{"compound": "LuYO3", "space_group": "P3m1, #156", "system": "under biaxial strain of +1% in the (11-20) plane", "method": "PBE", "theoretical direct band gap [eV]": 4.176}
{"compound": "strontium titanium trioxide", "space_group": "Amm2, #38", "system": "under biaxial strain of +2% in the (010) plane", "method": "r2SCAN", "theoretical direct band gap [eV]": 2.600, "experimental value": "unstrained SrTiO3 (cubic perovskite, Pm-3m): smallest direct gap 3.75 eV"}
{"compound": "HgTe", "space_group": "P3221", "system": "at 2 GPa", "method": "GW (G0W0 from PBE)", "theoretical direct band gap [eV]": 1.023, "experimental value": "HgTe (F-43m) at ambient pressure: band gap 0 eV (a semimetal, at an unstated temperature)"}
{"compound": "In2PAs", "space_group": "P-4m2, #115", "method": "GW (G0W0 from PBE)", "theoretical direct band gap [eV]": 0.605}
{"compound": "TaSbO5", "space_group": "Cmcm, #63", "method": "HSE06", "theoretical direct band gap [eV]": 2.691}
{"compound": "Sn3SiGe4", "space_group": "P3m1, #156", "system": "-3.6% biaxial strain parallel to (11-20), zero out-of-plane strain", "method": "PBE0", "remark": "doubtful: the step to a band edge, which was taken from another method's bands, may not hold here", "theoretical direct band gap [eV]": 0.784}
{"compound": "Zr3HfSe8", "space_group": "Pm, #6", "method": "PBEsol", "theoretical direct band gap [eV]": 0.502}
{"compound": "Hf2PbSiO8", "space_group": "P3m1, #156", "system": "external pressure of 8 GPa", "method": "PBEsol", "theoretical direct band gap [eV]": 2.744}
{"compound": "lithium chloride", "space_group": "I4/mmm, #139", "method": "rev-vdW-DF2", "theoretical direct band gap [eV]": 5.671, "experimental value": "LiCl (Fm-3m): band gap 9.4 eV"}
{"compound": "zinc metasilicate", "space_group": "Ibam, #72", "system": "under biaxial strain of -2% in the (100) plane", "method": "PBE0@PBE", "theoretical direct band gap [eV]": 6.515}
{"compound": "Zr2SrBaO6", "space_group": "Amm2, #38", "method": "HSE06@PBE", "theoretical direct band gap [eV]": 5.501}
{"compound": "GaInO3", "space_group": "Cm, #8", "method": "PBEsol", "theoretical direct band gap [eV]": 1.231, "experimental value": "GaInO3 (β-Ga2O3 type, C2/m): band gap 3.3 eV (approximate)"}
{"compound": "SnSi3C4", "space_group": "Amm2, #38", "system": "+3% [001] uniaxial strain", "method": "PBE", "theoretical direct band gap [eV]": 1.423}
{"compound": "Hg2CdMgTe4", "space_group": "Pmm2, #25", "system": "+1.5% [001] uniaxial strain", "method": "HSE06@PBE", "theoretical direct band gap [eV]": 0.953}
{"compound": "pyrite-type platinum diphosphide", "method": "r2SCAN", "theoretical direct band gap [eV]": 1.749}
{"compound": "hydrogen chloride", "space_group": "I4mm, #107", "system": "external pressure of 3 GPa", "method": "r²SCAN+D3(BJ)", "theoretical direct band gap [eV]": 6.036}
{"compound": "SnMg2GeO6", "space_group": "R3, #146", "method": "GW (G0W0 from PBEsol)", "theoretical direct band gap [eV]": 4.992}
{"compound": "BiBaO2Br", "space_group": "I4mm, #107", "system": "+2% [110] uniaxial strain, lateral dimensions fixed", "method": "PBEsol", "theoretical direct band gap [eV]": 2.146}
{"compound": "AlBN2", "space_group": "Pmma", "system": "at 1.5 GPa", "method": "rev-vdW-DF2", "theoretical direct band gap [eV]": 2.693}
{"compound": "SnGe3O8", "space_group": "C2/m, #12", "system": "under biaxial strain of -0.5% in the (001) plane", "method": "PBE0@PBE", "theoretical direct band gap [eV]": 3.424}
{"compound": "AgCs4F5", "space_group": "C2/m, #12", "method": "HSE06@PBE", "theoretical direct band gap [eV]": 5.227}
{"compound": "cubic lead(II) titanate", "system": "Pmmm initial structure", "method": "HSEsol", "theoretical direct band gap [eV]": 2.660}
{"compound": "AlGaIn2N4", "space_group": "Pm, #6", "method": "HSE06@PBE", "theoretical direct band gap [eV]": 1.586}
{"compound": "Sb2Ge3O9", "system": "sheet, uniaxial strain of +1.5% in the sheet plane, transverse to the shortest primitive vector", "method": "r2SCAN", "theoretical direct band gap [eV]": 4.674}